Task: estimate the GGA-PBEsol result for α-Zr [P63/mmc] (under an applied pressure of 1.5 GPa).
Answer: Debye temperature derived from elastic moduli 254.1 K
In experiments on Zr (P63/mmc) at ambient pressure, the Debye temperature is 290 K (compiled low-temperature limit).

Task: estimate the GGA-PBEsol result for ordered Sc0.5In0.5N [R-3m].
Answer: Debye temperature derived from elastic moduli 593.7 K